Fe$_3$CrO$_6$ (R3, #146), (0001) plane strained biaxially by +2%, remaining dimensions unchanged; PET-OMat-S (machine-learned potential); energy relative to the unstrained cell: 11.84 meV/atom; mean in-plane stress, positive in tension: 8.656 GPa
PZT 50/50 (P4mm, #99), -2.4% (001) biaxial strain; hybrid DFT (HSE06); calculated band gap: 2.97 eV
AlIn$_3$O$_6$ (R3, #146), R3 site ordering, fraction of unlike pairs = 50%; SevenNet-0 (machine-learned potential); volume: 12.0 Å³/atom
Al2Te3 (R3); CHGNet 0.3.0+D3(BJ) (machine-learned potential); volume: 30.4 Å³/atom
VReS4, sheet, uniaxial strain of +3% parallel to the shortest primitive vector; DFT (r2SCAN); ionization energy: 5.75 eV
NiRuPd$_2$Ge$_2$ (P-6m2, #187), at 7.5 GPa; DFT (PBEsol); change in volume: -3.371 %
Sn$_2$SSe (Pmn2$_1$, #31); rev-vdW-DF2; mean electron effective mass: 0.17 m_e
In$_5$P$_3$As$_2$ (Cm, #8); DFT (PBEsol) (remark: doubtful: the gap is so narrow that the bands may be crossed or inverted); calculated band gap: 0.14 eV; vs experimental value: In5P3As2 (alloy, F-43m): band gap 0.93 eV (film, 4 K, photoluminescence)
MgMn4S6 (R-3); DFT (r2SCAN); formation energy: -1.06 eV/atom
Ag$_2$BaGeS$_4$ (I-42m, #121), +3% (001) biaxial strain; DFT (PBE) (remark: doubtful: the gap is so narrow that the bands may be inverted); hole mass (harmonic mean over directions): 0.520 m_e
Zn$_5$Ca (P6/mmm, #191); PBE+D3(BJ); volume: 16.7 Å³/atom
AlGaN$_2$ (P3m1, #156); AM05; mean electron effective mass: 0.23 m_e
Na$_5$In$_3$O$_4$ (C2/m, #12); vdW-DF-cx; volume: 17.7 Å³/atom
gray selenium (Se); hybrid DFT (HSE06); calculated band gap: 1.07 eV; vs experimental value: band gap 1.8 eV (grey (trigonal))
W3MoSe8 (Imm2), -1% biaxial strain in the (010) plane; PET-MAD-S 1.6+D3(BJ) (machine-learned potential); volume: 20.4 Å³/atom
TiWCN (P3); PET-OMat-S (machine-learned potential); bulk modulus: 253 GPa
CsCl-type CdAu; DFT (PBEsol); lattice constant a: 3.320 Å; density: 14.04 g/cm³; mean distance to the nearest neighbour: 2.875 Å; shortest distance from Cd to its first shell of neighbours: 2.875 Å; longest distance from Cd to its first shell of neighbours: 2.875 Å; vs experimental value: a = 3.323 Å (high-temperature, CuZn structure); CdAu (trigonal, P31m): density 14.02 g/cm³ (298 K, X-ray density, X-ray diffraction)
NiFe$_3$As$_2$ (Pmc2$_1$, #26); DFT (PBE); formation energy: -0.07 eV/atom
TaSi4C5 (P3m1), -1.5% biaxial strain in the (0001) plane; rev-vdW-DF2; calculated band gap: 0.00 eV
TaSiC$_2$ (P-4m2, #115); PET-OMat-S (machine-learned potential); formation energy: 0.15 eV/atom
K2TaNbO6 (Fm-3m); DFT (PBE); calculated band gap: 1.79 eV; vs experimental value: KTa0.5Nb0.5O3 (alloy): band gap 3.6 eV
HfSnS$_3$ (Pnma, #62), [010] axis strained uniaxially by -2%; SevenNet-l3i5 (machine-learned potential); volume: 25.0 Å³/atom; vs experimental value: unstrained HfSnS3 (Pnma): volume 23.42 Å³/atom (diffraction)
Ni$_3$Co$_4$Fe$_7$ (Pm, #6); DFT (PBEsol); volume: 10.8 Å³/atom
SnSiO$_4$ (P6$_3$, #173); DFT (LDA); mean electron effective mass: 0.57 m_e
Sn$_2$CuAu (P-3m1, #164); optB88-vdW; bulk modulus: 74 GPa
Pb2GeSiO8 (Cmm2); SevenNet-l3i5 (machine-learned potential); formation energy: -1.35 eV/atom
ScCsRb$_2$F$_6$ (I4/m, #87), +2.4% (110) biaxial strain; DFT (PBEsol) (remark: doubtful); hole mass (harmonic mean over directions): 3.451 m_e
Ag2NiSn (Fm-3m), at 3 GPa; DFT (LDA); volume: 15.6 Å³/atom
Au$_2$MnF$_8$ (P2$_1$/c, #14); PBE+U; volume: 16.4 Å³/atom
BaTiO3 (Amm2), -2.4% biaxial strain in the (001) plane; AM05; volume: 12.4 Å³/atom; vs experimental value: unstrained BaTiO3 (Amm2): volume 12.85 Å³/atom (diffraction)
Ta$_8$Ag$_2$O$_{21}$ (C2/m, #12); DFT (r2SCAN); calculated band gap: 2.61 eV
HgSiNAs (P3m1, #156); PET-OMAD-S (machine-learned potential); lowest optical phonon at the zone centre (negative if imaginary): 56.78 cm⁻¹